When C5Cl3MnO5Sn [P21/c] (-1% biaxial strain in the (001) plane) is calculated with r2SCAN+rVV10, the volume is 18.6 Å³ per atom. In the lab, unstrained C5Cl3MnO5Sn (P21/c) shows a volume of 20.69 Å³/atom (diffraction).

We ran MACE-MPA-0 (machine-learned potential) on trigonal C1 Hf1 In1 Nb1 [No. 164] and found that its volume is 17.0 Å³ per atom.

We ran PET-OMat-S (machine-learned potential) on rhombohedral Cu2 Pd4 Si1 Y1 [No. 166] ((0001)-plane biaxial strain: +0.75%) and found that its volume is 15.6 Å³ per atom.

We ran r2SCAN on A15 Nb3Au ((001)-plane biaxial strain: -2.4%) and found that its volume is 17.2 Å³ per atom. Experiment gives unstrained Nb3Au (Pm-3n) a volume of 17.73 Å³/atom (diffraction).

When trigonal S4 Se2 Ti1 Zr2 [No. 156] (under uniaxial strain of +1% in the [11-20] direction) is calculated with r2SCAN+D3(BJ), the volume is 22.5 Å³ per atom.

We ran PBEsol on AlNi5 [Cmmm] and found that its volume is 10.7 Å³ per atom.

We ran SevenNet-l3i5 (machine-learned potential) on tetragonal Co1 Ni2 Pb1 [No. 123] and found that its volume is 13.7 Å³ per atom.

When cristobalite-type GeO2 [No. 92] (under uniaxial strain of -1.6% in the [110] direction) is calculated with r2SCAN, the volume is 14.6 Å³ per atom. In experiments on unstrained GeO2 (P42/mnm), the volume is 9.21 Å³/atom (diffraction).